{"formula": "GeNi2SiZr", "sg": "I4mm, #107", "case": "superlattice with a 3 + 3 repeat", "xc": "r²SCAN", "cell volume per atom [Å³ per atom]": 14}
{"formula": "GePbPt4Y2", "sg": "P-3m1, #164", "case": "superlattice with a 1 + 1 repeat", "xc": "PET-OMat-S (machine-learned potential)", "incompressibility [GPa]": 117}
{"formula": "Ta4Nb2Mo3W3", "sg": "R-3m", "case": "2 + 2 superlattice", "xc": "r2SCAN+SOC", "average DOS within approximately ±0.4 eV of the Fermi level [states/eV per atom]": 0.671}
{"formula": "Co4HfZn", "sg": "F-43m, #216", "xc": "GGA-PBEsol", "calculated electronic band gap [eV]": 0.0}
{"formula": "AlB4Ti", "sg": "P6/mmm, #191", "case": "superlattice with a 1 + 1 repeat", "xc": "HSE", "calculated electronic band gap [eV]": 0.0}
{"formula": "SSeSn", "sg": "P3m1, #156", "case": "superlattice with a 3 + 3 repeat", "xc": "HSE06+D3", "crystal density [g/cm³]": 5.091, "average nearest-neighbor distance ⟨d_NN⟩ [Å]": 2.623, "length of lattice vector a [Å]": 3.730, "unit cell dimension c [Å]": 18.66, "mean nearest-neighbour (NN) distance of selenium for a coordination number of 3 [Å]": 2.675, "mean nearest-neighbour (NN) distance of sulfur for a coordination number of 3 [Å]": 2.581}
{"formula": "A15 Nb3Sn", "xc": "GGA-PBEsol", "cell volume per atom [Å³ per atom]": 18, "expt.": "volume = 18.33 Å³/atom (diffraction)"}